First-principles data

MgPd2Zn intermetallic in I4/mmm, No. 139 / r2SCAN / lattice constant a: 4.157 Å / lattice constant c: 6.790 Å
Ge2Si in Cm, neutral Ge-on-Si antisite (site 1 of 4), 72-atom cell / r2SCAN / calculated widest gap near the Fermi level: 0.440 eV / calculated gap between filled and empty levels: 0.440 eV
(1 1 0) α-PbO2-type SnO2 surface, d_slab = 7.3 Å / r2SCAN+D3(BJ)-ATM / electron affinity: 5.6 eV [lab value: SnO2 (rutile, P42/mnm): electron affinity = 4.5 eV (approximate, from conduction band minimum versus vacuum)]
Ru8Cu2NiCo3Pt2 in I4mm, No. 107 / PBEsol / density: 12.85 g/cm³ / mean distance to the nearest neighbour: 2.561 Å / lattice constant a: 3.703 Å / lattice constant c: 29.42 Å / mean distance from Ni to its 12 nearest neighbours: 2.571 Å / mean distance from Co to its 12 nearest neighbours: 2.566 Å
Sr3Au2Zn2As4 (strontium gold zinc arsenide) in C2/m, No. 12 / PBEsol / lattice constant a: 7.572 Å / lattice constant b: 4.377 Å / lattice constant c: 15.52 Å / density: 7.020 g/cm³ / mean distance to the nearest neighbour: 2.717 Å / mean distance from Sr to its 12 nearest neighbours: 3.328 Å
TiNbMo2N4 (titanium niobium molybdenum nitride) in P-6m2, No. 187, (11-20) surface, d_slab = 4.3 Å / r2SCAN / mean distance to the nearest neighbour: 2.040 Å / distance between the film's outermost nuclei: 2.805 Å / shortest distance between two atoms: 1.939 Å
(1 0 0) CaRb2Cl2I2 surface in I4/mmm, No. 139, d_slab = 5.3 Å / r2SCAN+SOC (remark: doubtful: it includes the strain energy of another functional's geometry) / surface energy: 0.2 J/m²
RhCo3 in P63/mmc, (0001) surface, 4.1 Å film / PBEsol+SOC / work function: 5.1 eV
Ta2VRu5 intermetallic in Pbam, No. 55 / BEEF-vdW (remark: doubtful: it includes the strain energy of another functional's geometry) / energy of formation: -0.3 eV per atom
Ca3Pd2Ga3Ge (calcium palladium gallium germanide) in P-62m, No. 189, (10-10) surface, d_slab = 6.3 Å / PBEsol / work function: 2.8 eV
MoSi2-type Ti2Pd in I4/mmm, Nb substituting for Ti, 1 in 18 / r2SCAN+rVV10 / density of states within about 0.4 eV of the Fermi level: 0.707 states/eV per atom
Pt9CuSn2 intermetallic in P4/mmm, No. 123, gold substitutional on platinum (site 4 of 4), 1 out of 18 / r2SCAN-L / density of states within about 0.4 eV of the Fermi level: 0.716 states/eV per atom
TaNb2CrN2 in P4/nmm, (100) surface, 9.2 Å film / PBEsol / calculated band gap: 0.0 eV
SrIrRh2Ga4 intermetallic in R-3m, No. 166, (10-10) surface, d_slab = 4.8 Å / HSE06 / calculated band gap: 0.0 eV
corundum-type Ti2O3 in R-3c, No. 167, hafnium substitutional on titanium, 1 out of 16 / HSE06 / density of states within about 0.4 eV of the Fermi level: 0.188 states/eV per atom
NaAgCdSe2 (sodium silver cadmium selenide) in P3m1, No. 156 / PET-MAD-S 1.6 (machine-learned potential) / elastic constant C44: 10.33 GPa / Poisson's ratio (Hill average): 0.310 / longitudinal speed of sound in a polycrystal: 3.084 km/s / transverse speed of sound in a polycrystal: 1.618 km/s / elastic Debye temperature: 186.5 K
Ba3GeO5 in P-43m / HSE06 / calculated widest gap near the Fermi level: 3.877 eV / calculated gap between filled and empty levels: 3.877 eV
βII-FeLi2SiO4, chromium substitutional on iron, 1 out of 4 / HSE06 (remark: doubtful: it includes the strain energy of another functional's geometry) / substitution energy: 0.1 eV
Au5CuBi4 intermetallic, (110)-oriented film, thickness ~12 Å, Sb replacing the outermost Bi atoms / HSE06 / calculated band gap: 0.0 eV
Al4Ga2AsSb5 in C2, No. 5, neutral missing antimony atom (site 1 of 5), 36-atom cell, chemical potentials of the pure elements / LDA (remark: doubtful: it includes the strain energy of another functional's geometry) / defect formation energy: 3.4 eV
(1 0 0) GaIn4P4As surface in Imm2, No. 44, d_slab = 6.2 Å / r2SCAN+D3(BJ) / calculated band gap: 0.6 eV
Al5Cu2RuAgNi in Cm, No. 8 / HSE06 / calculated band gap: 0.0 eV
MgLa2Pd3As4 (magnesium lanthanum palladium arsenide) in P-4m2, No. 115, cadmium substitutional on magnesium, 1 out of 4 / HSE12s / density of states within about 0.4 eV of the Fermi level: 0.277 states/eV per atom
ErAgTe2 (erbium silver telluride) in P-421m, No. 113, (0 0 1) surface, d_slab = 9.4 Å / r2SCAN (remark: doubtful: the cell isn't fully relaxed) / largest spin moment on one atom: 2.899 μB
α-UO3 in P-3m1, No. 164 / PBEsol / calculated widest gap near the Fermi level: 1.770 eV / calculated gap between filled and empty levels: 1.770 eV [lab value: UO3 (P-3m1): band gap = 2.26 eV (film, UV-vis spectroscopy)]
Fr2RbScF6 (francium rubidium scandium fluoride) in Fm-3m, No. 225, zirconium substitutional on scandium, 1 out of 4 / PBEsol / substitution energy: 2.9 eV
MnCo5 intermetallic in P4/mmm, No. 123, (1 0 1) surface, d_slab = 4.7 Å / r2SCAN (remark: doubtful: it includes the strain energy of another functional's geometry) / surface energy: 2.0 J/m²
Rb6Zn3PTe5 in P-1, far pair / HSE06 / calculated widest gap near the Fermi level: 1.260 eV / calculated gap between filled and empty levels: 1.020 eV / net spin moment of the cell: 2 μB / largest spin moment on one atom: 0.466 μB / interaction energy of the pair (negative for attraction): 0.019 eV
(0 0 1) Zr2BN surface in Cmcm, No. 63, d_slab = 6.4 Å / BEEF-vdW / density of states within about 0.2 eV of the Fermi level: 0.506 states/eV per atom
Pt2PTe3 in P-3m1, No. 164 / r2SCAN-L (remark: doubtful: it includes the strain energy of another functional's geometry) / energy of formation: -0.3 eV per atom
Mn2Au3Al intermetallic in P4mm, No. 99 / r2SCAN / density of states within about 0.2 eV of the Fermi level: 0.273 states/eV per atom / spin polarisation near the Fermi level: -5.77 % / largest spin moment on one atom: 4.279 μB
OsCs2O2F4 in I4/mmm, No. 139, sulfur substitutional on oxygen, 1 out of 8 / r2SCAN / substitution energy: 2.4 eV